Simulation summary

With rev-vdW-DF2, we obtain for tetragonal Mg2TiPd9 (space group P4/mmm) an electronic density of states near the Fermi level (within about 0.4 eV) of 0.842 states/eV per atom.
With DFT-r2SCAN, we obtain for a neutral zirconium antisite on the iridium site (ZrIr) in orthorhombic Zr2IrPtSi2 (space group Pmn21) (24-site supercell) an electronic density of states near the Fermi level (within about 0.4 eV) of 0.455 states/eV per atom.
Calculations on tetragonal Ir2Rh (space group I41/amd) with DFT-HSE06 (remark: doubtful: it includes the strain energy of another functional's geometry) yield a formation energy of 0.0 eV atom⁻¹.
Calculations on rhombohedral Ti2VMoC4 (space group R3m) with r2SCAN-L yield a theoretical bandgap of 0.0 eV.
Calculations on a substitutional germanium impurity at the silicon site (GeSi) in wurtzite-stannite MgCu2SiS4 (site fraction 1/4) with DFT-PBEsol yield a theoretical largest gap near EF of 1.367 eV and a theoretical energy of the lowest unoccupied state relative to the highest occupied state of 1.367 eV. When undoped MgCu2SiS4 (Pmn21) is measured, the band gap is 3.2 eV (powder, UV/Vis/NIR diffuse reflectance).
Calculations on a substitutional hafnium impurity at the tantalum site (HfTa) in β-TaNO (space group P21/c) (site fraction 1/8) with PET-OMat-S (machine-learned potential) yield a substitution energy of -0.6 eV.
With DFT-PBEsol, we obtain for orthorhombic BaGeO3 (space group P212121) a mean atomic volume of 17 Å³/atom.
Calculations on a substitutional calcium impurity at the strontium site (CaSr) in tetragonal ordered Ba0.5Sr0.5AgTeF (space group P4mm) (site fraction 1/4) with TPSSh yield a theoretical largest gap near EF of 2.062 eV and a theoretical energy of the lowest unoccupied state relative to the highest occupied state of 2.062 eV.
Calculations on the monoclinic Au5Cu4Ga2 (1 0 0) surface (space group C2/m) (film thickness 12.8 Å) with DFT-r2SCAN (remark: doubtful: it includes the strain energy of another functional's geometry) yield a surface energy of 1.1 J/m^2.
With DFT-r2SCAN, we obtain for the tetragonal LaCoSb2 (1 0 0) surface (space group P4/nmm) (film thickness 4.3 Å) a maximum local spin moment of 0.000 Bohr magnetons.
Calculations on the tetragonal RbAgC2 (1 1 0) surface (space group P4/mmm) (film thickness 15.8 Å) with HISS yield an electron affinity χ of 2.1 eV.
With PET-OMat-S (machine-learned potential), we obtain for a neutral interstitial hydrogen atom (H(i)) in tetragonal YIr4Ge6 (space group I-42m) (relative to the pure elements, supercell of 33 atoms) a ΔEf of 0.6 eV.
Calculations on ZrSnS3Se (space group Pmn21) with r2SCAN+D3(BJ) yield a formation energy of -1.1 eV atom⁻¹.
With DFT-PBEsol, we obtain for Ge substituting for Cr in L12 CrPt3 (space group Pm-3m) (1 in 8) an electronic density of states near the Fermi level (within about 0.4 eV) of 1.060 states/eV per atom, a spin polarization around the Fermi energy of 57.69 %, a total magnetic moment per cell of 19.11 Bohr magnetons and a maximum local spin moment of 2.766 Bohr magnetons.
With DFT (LDA), we obtain for the matlockite-type CeOCl (1 0 0) surface (film thickness 6.0 Å) a net magnetization of 0.3 Bohr magnetons per atom.
Calculations on the tetragonal La3Pd2Si2N3 (1 0 0) surface (space group I4/mmm) (film thickness 7.7 Å) with DFT-r2SCAN yield a workfunction of 2.9 eV.
Calculations on the cubic Fe (1 1 1) surface (space group Fm-3m) (film thickness 9.8 Å) with DFT-PBEsol (remark: doubtful) yield an electronic density of states near the Fermi level (within about 0.2 eV) of 1.603 states/eV per atom, a spin polarization around the Fermi energy of 14.41 % and a maximum local spin moment of 1.231 Bohr magnetons.
With DFT-r2SCAN, we obtain for Ge9Si2C (space group P3m1) an electronic density of states near the Fermi level (within about 0.4 eV) of 0.075 states/eV per atom.
Calculations on a substitutional gold impurity at the ruthenium site (AuRu) in cubic Ba2RuIrGa6 (space group Fm-3m) (site fraction 1/4) with HISS yield an electronic density of states near the Fermi level (within about 0.4 eV) of 0.253 states/eV per atom.
Calculations on the orthorhombic YZn3 (0 0 1) surface (space group Pnma) (film thickness 5.0 Å) with DFT-PBEsol yield a workfunction of 3.3 eV.
Calculations on the orthorhombic La3IrAu (1 1 0) surface (space group Cmcm) (film thickness 11.9 Å) with BEEF-vdW yield an electronic density of states near the Fermi level (within about 0.2 eV) of 1.039 states/eV per atom.
With PBEsol+D3, we obtain for a neutral interstitial lithium atom (Li(i)) in orthorhombic Cs4Au2AsBi (space group Amm2) (32-site supercell) a theoretical largest gap near EF of 0.608 eV and a theoretical energy of the lowest unoccupied state relative to the highest occupied state of 0.000 eV.
With DFT-r2SCAN, we obtain for monoclinic KAlSe2 (space group C2/c) a formation energy of -1.3 eV atom⁻¹.
With DFT-r2SCAN, we obtain for triclinic ordered BiI0.5Br2.5 (space group P1) a me* of 0.70 m₀.
With DFT-r2SCAN, we obtain for the (11-20) surface of TiTa6Nb2 (space group P-3m1) (6.9 Å film) an electronic density of states near the Fermi level (within about 0.2 eV) of 1.323 states/eV per atom.
Calculations on trigonal Zr6AuBi2 (space group P31m) with DFT-r2SCAN yield an a-axis length of 7.911 Å and a lattice constant c of 3.834 Å.
Calculations on a neutral vacancy on the tin sublattice (VSn) (site 4 of 4) in monoclinic ordered SnS1.75Te0.25 (space group Pm) (relative to the pure elements, supercell of 24 atoms) with r2SCAN+D3(BJ) yield a ΔEf of 3.6 eV.
With DFT-PBEsol, we obtain for Mg substituting for Ca in CaGe2O5 (space group P-1) (1 in 4) a substitution energy of 1.6 eV.
With DFT-r2SCAN, we obtain for a substitutional chlorine impurity at the selenium site (ClSe) in a sheet of TeSe2 (site fraction 1/24) a total magnetic moment per cell of 1 Bohr magnetons and a maximum local spin moment of 0.374 Bohr magnetons.
With vdW-DF-C09, we obtain for the tetragonal Rh4Co (1 1 0) surface (space group I4/m) (film thickness 12.5 Å) (remark: doubtful: it includes the strain energy of another functional's geometry) a surface energy of 3.3 J/m^2.
With mBEEF, we obtain for the tetragonal NbRu2Fe (1 1 0) surface (space group P4/mmm) (film thickness 6.6 Å) a net magnetization of 0.9 Bohr magnetons per atom.
Calculations on the tetragonal Ag3Cu2 (1 1 0) surface (space group P4mm) (film thickness 6.1 Å) with DFT-HSE06 (remark: doubtful: it includes the strain energy of another functional's geometry) yield a surface energy of 1.0 J/m^2.